WC-type NbN [P-6m2], -0.5% biaxial strain in the (0001) plane by GGA-PBE => length of lattice vector a 2.945 angstrom, c-axis length 2.886 angstrom, mass density 8.191 g/cm^3, average nearest-neighbor distance 2.230 angstrom, shortest bond length from Nb to its first coordination sphere 2.230 angstrom, distance from Nb to its farthest first-shell neighbor 2.230 angstrom; vs measured: unstrained NbN (WC type, P-6m2): a = 2.95 Å (Nb-rich limit of homogeneity range); unstrained NbN (fcc, Fm-3m): density = 8.4 g/cm³ (298 K)
ordered Ge0.125Si0.875C [P3m1, No. 156] by GGA-PBE => length of lattice vector a 3.113 angstrom, c-axis length 20.40 angstrom, mass density 3.543 g/cm^3, average nearest-neighbor distance 1.902 angstrom, shortest bond length from Si to its first coordination sphere 1.893 angstrom, distance from Si to its farthest first-shell neighbor 1.906 angstrom
Sb2CO5 [Imm2, No. 44], pressure: 1.5 GPa by PBE+D3(BJ) => length of lattice vector a 3.414 angstrom, unit-cell edge length b 4.495 angstrom, c-axis length 13.35 angstrom, mass density 5.438 g/cm^3, average nearest-neighbor distance 1.724 angstrom, shortest bond length from C to its first coordination sphere 1.282 angstrom
trigonal Te, ε_biax = -1% in the (0001) plane by PBE+D3(BJ) => length of lattice vector a 4.267 angstrom, c-axis length 6.021 angstrom, mass density 6.696 g/cm^3, average nearest-neighbor distance 2.921 angstrom, shortest bond length from Te to its first coordination sphere 2.921 angstrom, distance from Te to its farthest first-shell neighbor 2.921 angstrom; vs measured: unstrained Te (A8, P3121): a = 4.45 Å (293 K); unstrained Te (hexagonal-rhombohedral, metallic, P3121): density = 6.24 g/cm³
tetragonal RuSrO3 [I4/mcm, No. 140], ε_biax = +0.75% in the (001) plane by GGA-PBEsol => length of lattice vector a 5.530 angstrom, c-axis length 7.861 angstrom, mass density 6.540 g/cm^3, average nearest-neighbor distance 2.088 angstrom, shortest bond length from Sr to its first coordination sphere 2.540 angstrom, distance from Sr to its farthest first-shell neighbor 3.026 angstrom; vs measured: unstrained RuSrO3 (orthorhombic, Pnma): density = 6.484 g/cm³
zirconium tantalum niobium nitride ZrTaNb4N6 [P3m1, No. 156], ε_biax = -0.75% in the (0001) plane by GGA-PBEsol => length of lattice vector a 2.958 angstrom, c-axis length 16.62 angstrom, mass density 9.595 g/cm^3, average nearest-neighbor distance 2.185 angstrom, shortest bond length from Nb to its first coordination sphere 2.158 angstrom, distance from Nb to its farthest first-shell neighbor 2.211 angstrom
Pb2Cs2Cl3Br3 [P-4m2, No. 115], pressure: 2 GPa by GGA-PBEsol => length of lattice vector a 5.608 angstrom, c-axis length 11.24 angstrom, mass density 4.820 g/cm^3, average nearest-neighbor distance 3.013 angstrom, shortest bond length from Cl to its first coordination sphere 2.733 angstrom, distance from Cl to its farthest first-shell neighbor 2.805 angstrom
titanium indium nitride Ti3InN4 [Pm-3m, No. 221] by GGA-PBEsol => length of lattice vector a 4.333 angstrom, mass density 6.417 g/cm^3, average nearest-neighbor distance 2.167 angstrom
HfWS3Te [P3m1, No. 156], pressure: 0.5 GPa by r2SCAN+D3(BJ) => length of lattice vector a 3.478 angstrom, c-axis length 12.32 angstrom, mass density 7.543 g/cm^3, average nearest-neighbor distance 2.525 angstrom, shortest bond length from Te to its first coordination sphere 2.856 angstrom, distance from Te to its farthest first-shell neighbor 2.856 angstrom
MoW3S2Se6 [Pm, No. 6] by PBE+D3(BJ) => length of lattice vector a 5.622 angstrom, unit-cell edge length b 3.249 angstrom, c-axis length 12.66 angstrom, mass density 8.515 g/cm^3, average nearest-neighbor distance 2.468 angstrom, angle between the a and c axes of the conventional cell 90.01 °
B19 IrMo by GGA-PBEsol => length of lattice vector a 4.412 angstrom, unit-cell edge length b 2.747 angstrom, c-axis length 4.799 angstrom, mass density 16.46 g/cm^3, average nearest-neighbor distance 2.702 angstrom; vs measured: a = 4.429, b = 2.752, c = 4.804 Å (diffraction, on the paper's own axes)
CrAgSeTe [R3m, No. 160] by GGA-PBEsol => length of lattice vector a 3.820 angstrom, c-axis length 21.25 angstrom, mass density 6.798 g/cm^3, average nearest-neighbor distance 2.614 angstrom, shortest bond length from Ag to its first coordination sphere 2.652 angstrom, distance from Ag to its farthest first-shell neighbor 2.948 angstrom
tin silicide SnSi11 [P-4m2, No. 115] by GGA-PBEsol => length of lattice vector a 3.906 angstrom, c-axis length 16.59 angstrom, mass density 2.806 g/cm^3, average nearest-neighbor distance 2.378 angstrom, shortest bond length from Si to its first coordination sphere 2.357 angstrom, distance from Si to its farthest first-shell neighbor 2.534 angstrom
potassium tantalum niobium sulfide K2TaNbS6 [P4/m, No. 83], pressure: 6 GPa by GGA-PBE => length of lattice vector a 6.571 angstrom, c-axis length 4.862 angstrom, mass density 4.307 g/cm^3, average nearest-neighbor distance 2.519 angstrom, K-site bond length averaged over the 4 nearest neighbours 3.004 angstrom
ordered Ge0.6Si0.4 [R-3m, No. 166], ε_biax = -1.2% in the (0001) plane by GGA-PBEsol => length of lattice vector a 3.890 angstrom, c-axis length 48.44 angstrom, mass density 4.302 g/cm^3, average nearest-neighbor distance 2.389 angstrom, shortest bond length from Si to its first coordination sphere 2.370 angstrom, distance from Si to its farthest first-shell neighbor 2.405 angstrom
indium gallium aluminum nitride InGaAl2N4 [Pm, No. 6], ε_[100] = +0.75%, uniaxial by GGA-PBEsol => length of lattice vector a 5.292 angstrom, unit-cell edge length b 3.214 angstrom, c-axis length 5.606 angstrom, mass density 5.129 g/cm^3, average nearest-neighbor distance 1.930 angstrom, shortest bond length from N to its first coordination sphere 1.869 angstrom
NiAs-type PtSb, ε_biax = +1% in the (0001) plane by r2SCAN meta-GGA => length of lattice vector a 4.217 angstrom, c-axis length 5.485 angstrom, mass density 12.46 g/cm^3, average nearest-neighbor distance 2.768 angstrom, shortest bond length from Sb to its first coordination sphere 2.794 angstrom, distance from Sb to its farthest first-shell neighbor 2.794 angstrom; vs measured: unstrained PtSb (NiAs type, P63/mmc): a = 4.13, c = 5.472 Å
zirconium tungsten nitride ZrWN2 [R-3m, No. 166], pressure: 10 GPa by r2SCAN meta-GGA => length of lattice vector a 3.152 angstrom, c-axis length 14.91 angstrom, mass density 11.77 g/cm^3, average nearest-neighbor distance 2.191 angstrom, W-site bond length averaged over the 6 nearest neighbours 2.179 angstrom
potassium lanthanum ruthenium oxide KLaRu2O6 [Amm2, No. 38], ε_biax = +4.5% in the (001) plane by GGA-PBEsol => length of lattice vector a 7.686 angstrom, unit-cell edge length b 3.361 angstrom, c-axis length 9.701 angstrom, mass density 6.310 g/cm^3, average nearest-neighbor distance 2.114 angstrom, shortest bond length from O to its first coordination sphere 1.903 angstrom
SiGe5N8 [Pm], -0.8% biaxial strain in the (001) plane by r2SCAN meta-GGA => length of lattice vector a 7.905 angstrom, unit-cell edge length b 3.027 angstrom, c-axis length 8.001 angstrom, mass density 5.016 g/cm^3, average nearest-neighbor distance 1.799 angstrom, shortest bond length from Si to its first coordination sphere 1.734 angstrom
ordered Cd0.5Zn0.5S [R3m, No. 160] by GGA-PBEsol => length of lattice vector a 3.941 angstrom, c-axis length 19.56 angstrom, mass density 4.581 g/cm^3, average nearest-neighbor distance 2.371 angstrom, shortest distance between cadmium and a neighbouring atom 2.485 angstrom
Fe2AsCl, freestanding sheet by GGA-PBEsol => length of lattice vector a 3.409 angstrom, average nearest-neighbor distance 2.412 angstrom, vertical distance between the top and bottom atoms 3.418 angstrom
Ge4S2TeSe [Pm, No. 6] by rVV10 => length of lattice vector a 4.592 angstrom, unit-cell edge length b 3.922 angstrom, c-axis length 11.13 angstrom, mass density 4.652 g/cm^3, average nearest-neighbor distance 2.537 angstrom, angle between the a and c axes of the conventional cell 91.04 °
rubidium silver manganese fluoride Rb2AgMnF6 [Fm-3m, No. 225] by GGA-PBEsol => length of lattice vector a 8.575 angstrom, mass density 4.716 g/cm^3, average nearest-neighbor distance 2.201 angstrom, shortest bond length from Rb to its first coordination sphere 3.039 angstrom, distance from Rb to its farthest first-shell neighbor 3.039 angstrom